| compound | space group | system | method | remark | result | lab value |
|---|---|---|---|---|---|---|
| cubic Cs$_3$Bi (cesium bismuthide) | Fm$\bar{3}$m | - | GW (G0W0 from PBE) | - | calculated E$_g$^dir 1.503 eV | - |
| cubic Al (aluminum) | Fm$\bar{3}$m | - | GGA-PBEsol | - | volume per atom 16.4 Å³ per atom | volume = 16.60 Å³/atom (diffraction) |
| rhombohedral perovskite cesium germanium bromide | - | under biaxial strain of +1% in the (0001) plane | GW (G0W0 from PBE) | - | calculated energy band gap 2.74 eV | - |
| rhombohedral YSc$_2$Al$_2$N$_5$ | R$\bar{3}$m | - | PET-OMat-S (machine-learned potential) | - | Hill shear modulus 117.8 GPa; polycrystalline Young's modulus (Hill) 294.1 GPa; c$_{11}$ 373.8 GPa; c$_{12}$ 122.8 GPa; c$_{13}$ 83.07 GPa; c$_{33}$ 426.5 GPa | - |
| AgFeHf2O6 | R3 | - | GGA-PBE | - | mass density 8.194 g/cm^3; average nearest-neighbor distance 2.061 Å; length of lattice vector a 5.497 Å; cell parameter along the c axis 14.33 Å; mean distance d$_{avg}$ of the 3 nearest atoms from the Ag site 2.332 Å | - |
| monoclinic Mg$_2$SiGeO$_6$ | Cm | - | vdW-DF-cx | doubtful | orientationally averaged effective hole mass (harmonic average) 2.401 m_e | - |
| hexagonal MgZnSe$_2$ | P6$_3$mc | P3m1-ordered, unlike-pair fraction 50% | LDA | doubtful: it includes the strain energy of another functional's geometry | E$_{rel}$ (reference: P3m1 ordering, 25% unlike pairs) 4.761 meV/atom | - |
| orthorhombic SnGeSe$_2$ | Pmc2$_1$ | - | rev-vdW-DF2 | - | orientationally averaged effective hole mass (harmonic average) 0.391 m_e | - |
| tetragonal GaAuSb | P4/nmm | - | MACE-MPA-0 (machine-learned potential) | - | ΔH$_f$ 0.01 eV per atom | - |
| W2Mo2Se5Te3 | P3m1 | +3.6% shear strain between [11-20] and [1-100] | HSE06@PBE | - | calculated E$_g$^dir 1.604 eV | - |
| strontium ruthenium tin oxide Sr2RuSnO6 | I4/m | +1% biaxial strain in the (100) plane | GGA-PBE | not the ground state | density of electronic states g(E) within roughly 0.2 eV on either side of the Fermi level 0.436 states/eV per atom; DOS spin polarization near E$_F$ -99.46 %; maximum site-projected spin moment 1.416 μB; E$_{strain}$ 1.956 meV/atom; average in-plane normal stress (+ tensile, − compressive) 2.442 GPa | - |
| cubic TaZn$_2$ | Fd$\bar{3}$m | - | LDA | - | DOS at E$_F$ 0.389 states/eV per atom | - |
| monoclinic In$_2$YAlN$_4$ | Pm | - | GGA-PBE | - | orientationally averaged effective hole mass (harmonic average) 1.605 m_e | - |
| rhombohedral Si$_5$Ge$_3$Sn$_2$ | R3m | under biaxial strain of +1.5% in the (0001) plane | r2SCAN+rVV10 | - | calculated energy band gap 0.00 eV | - |
| tetragonal PbTiO3 | P4mm | -1.5% biaxial strain in the (100) plane | WC | without LO-TO splitting | top zone-centre optical mode 574 cm-1 | unstrained PbTiO3 (tetragonal perovskite, P4mm): highest zone-centre phonon = 626.8 cm⁻¹ (ceramic, 300 K, unpolarised Raman) |
| orthorhombic ScPb$_2$TaO$_6$ | Pmm2 | - | r2SCAN+rVV10 | doubtful | orientationally averaged effective hole mass (harmonic average) 0.549 m_e | - |
| D0a NbNi$_3$ | - | - | revTPSS | doubtful: it includes the strain energy of another functional's geometry | ΔH$_f$ -0.28 eV per atom | formation enthalpy = -130 kJ/mol, or -0.33 eV per atom (give or take 0.049, by calorimetry) |
| 4H-SiC | P63mc | -2.4% biaxial strain in the (0001) plane | GGA-PBE | - | static dielectric constant κ 10.3 | unstrained SiC (4H, P63mc): static permittivity = 9.7 (300 K) |
| monoclinic FeCoSi$_2$ | P2$_1$ | - | SevenNet-l3i5 (machine-learned potential) | - | ΔH$_f$ -0.59 eV per atom | - |
| trigonal PbSi$_2$C$_3$ | P3m1 | - | PET-OMat-S (machine-learned potential) | - | lowest zone-centre optic mode frequency (negative when imaginary) 102.7 cm-1 | - |
| tetragonal CaZnO$_2$ | P$\bar{4}$m2 | under biaxial strain of +1.5% in the (001) plane | GGA-PBEsol | - | lowest zone-centre optic mode frequency (negative when imaginary) 174.0 cm-1 | - |
| trigonal ScTl$_3$V$_2$O$_8$ | P$\bar{3}$m1 | - | r²SCAN | - | calculated E$_{CBM}$ − E$_{VBM}$ over the mesh k-points only (may exceed the true E$_g$, taken as 0 if below 0.1 eV) 2.59 eV | - |
| eta2-AlCu | C2/m | under biaxial strain of +0.8% in the (100) plane | GGA-PBE | - | length of lattice vector a 12.10 Å; cell parameter along the b axis 4.131 Å; cell parameter along the c axis 6.978 Å; mass density 5.270 g/cm^3; average nearest-neighbor distance 2.479 Å; d$_{min}$(Al–first shell) 2.403 Å | unstrained AlCu (η, C2/m): density = 5.31 g/cm³ |
| rhombohedral ScAlN$_2$ | R3m | - | LDA | - | mass density 3.434 g/cm^3; average nearest-neighbor distance 1.935 Å; length of lattice vector a 3.225 Å; cell parameter along the c axis 16.09 Å; mean distance d$_{avg}$ of the 4 nearest atoms from the Sc site 2.043 Å | - |